{"formula": "GaAlN2", "sg": "P3m1", "case": "under biaxial strain of -1% in the (11-20) plane", "xc": "PBE+D3", "atomic volume [Å^3/atom]": 10.9}
{"formula": "Ta", "sg": "Im-3m", "case": "at 1.5 GPa", "xc": "GGA-PBEsol", "atomic volume [Å^3/atom]": 17.5, "measured": "Ta (Im-3m) at ambient pressure: volume 18.06 Å³/atom (diffraction)"}
{"formula": "LaAgSb2", "sg": "P4/nmm", "case": "P = 4 GPa", "xc": "GGA-PBEsol", "atomic volume [Å^3/atom]": 24.2}
{"formula": "L10 AuCu", "sg": "P4/mmm", "case": "at 6 GPa", "xc": "r²SCAN", "atomic volume [Å^3/atom]": 14.1, "measured": "AuCu (P4/mmm) at ambient pressure: volume 14.39 Å³/atom (diffraction)"}
{"formula": "B2 MgPd", "case": "under biaxial strain of -1% in the (001) plane", "xc": "r²SCAN", "atomic volume [Å^3/atom]": 15.8, "measured": "unstrained MgPd (Pm-3m): volume 15.78 Å³/atom (diffraction)"}
{"formula": "tetragonal yttrium dicarbide", "sg": "I4/mmm", "case": "ε_[001] = -3%, uniaxial", "xc": "PET-OMat-S (machine-learned potential)", "atomic volume [Å^3/atom]": 13.6, "measured": "unstrained YC2 (I4/mmm): volume 13.95 Å³/atom (diffraction)"}
{"formula": "KZnP", "sg": "P63/mmc", "xc": "r²SCAN", "atomic volume [Å^3/atom]": 24.2, "measured": "volume 24.48 Å³/atom (diffraction)"}
{"formula": "TiTaCu2", "sg": "Pmmm", "xc": "PET-OMat-S (machine-learned potential)", "atomic volume [Å^3/atom]": 14.7}